Simulation summary

We ran DFT (PBE) on rock-salt lead telluride and found that its atomic volume is 35.4 Å3/atom. When it is measured, the volume is 33.73 Å³/atom (diffraction).
We ran PBE+D3 on tetragonal ADA (ammonium dihydrogen arsenate) and found that its formation energy from the elements is -0.92 eV atom⁻¹. As measured, NH6AsO4 (I-42d) has a formation enthalpy of -251.47 kcal/mol (298 K).
When magnesium tetraboride (Pnma, no. 62) is calculated with r²SCANh, the calculated direct gap Eg^dir is 1.24 eV.
We ran HSEsol on potassium metaborate (R-3c, no. 167) and found that its calculated direct gap Eg^dir is 5.88 eV.
We ran HSEsol on La2 S5 Zr1 (Pnma, no. 62) and found that its calculated direct gap Eg^dir is 1.76 eV.
When thorium sesquisulfide (Pnma, no. 62) is calculated with RPBE, the magnetic moment per atom is 0.00 μB per atom.
When delafossite cuprous chromite is calculated with vdW-DF-cx, the lattice parameter along the a axis is 2.909 Å and the c-axis lattice parameter is 17.335 Å. As measured, it has a = 2.975, c = 17.103 Å (polycrystal, XRD).
We ran r²SCAN+D3 on Au2 K2 S4 Sn1 (P-1, no. 2) and found that its calculated bandgap is 2.05 eV. In experiments on Au2 K2 S4 Sn1 (P-1), the band gap is 2.78 eV.
When antifluorite sodium oxide is calculated with MACE-MPA-0 (a learned potential that was trained on PBE), at its own relaxed structure and not DFT's, the atomic volume is 14.6 Å3/atom. Experiment gives it a volume of 14.25 Å³/atom (diffraction).
We ran PET-OMATPES (a learned potential that was trained on r²SCAN), at its own relaxed structure and not DFT's on Cu2 In1 Mn1 (Fm-3m, no. 225) and found that its formation energy from the elements is -0.09 eV atom⁻¹.
When CdI2-type manganese iodide is calculated with r²SCAN+D4, the formation energy from the elements is -0.84 eV atom⁻¹. When it is measured, the formation enthalpy is -242.7 kJ/mol (298 K).
We ran optB86b-vdW on Co3S4 (Fd-3m) and found that its Co spin magnetic moment ms is 0.00 μB.
When cubic rubidium borohydride (F-43m, no. 216) is calculated with BEEF-vdW, the atomic volume is 15.1 Å3/atom.
We ran HSE06, corrected for spin-orbit coupling on thallium selenoiodide (P4/mnc, no. 128) and found that its calculated bandgap is 2.00 eV. Experiment gives it a band gap of 1.86 eV.
We ran RPBE on bcc iron (Im-3m, no. 229) and found that its effective isotropic shear modulus μ is 72.3 GPa, its tensile modulus (isotropic) is 190 GPa, its effective isotropic Poisson ratio is 0.315, its second-order elastic constant C11 is 248 GPa, its second-order elastic constant C12 is 133 GPa and its second-order elastic constant C13 is 133 GPa. In experiments on it, the shear modulus is 81.6 GPa (293 K, soft), the Young's modulus is 206 GPa (commercially pure), the Poisson's ratio is 0.28 (welded), the C11 is 237 GPa (bcc, 250 K) and the C12 is 141 GPa (α, single crystal).
When rutile tin dioxide is calculated with r²SCAN+D3 (remark: without LO-TO splitting), the highest-frequency Γ mode without LO–TO splitting is 772 cm-1. As measured, SnO2 (P42/mnm) has a highest zone-centre phonon of 776 cm⁻¹ (rutile, B2g Raman).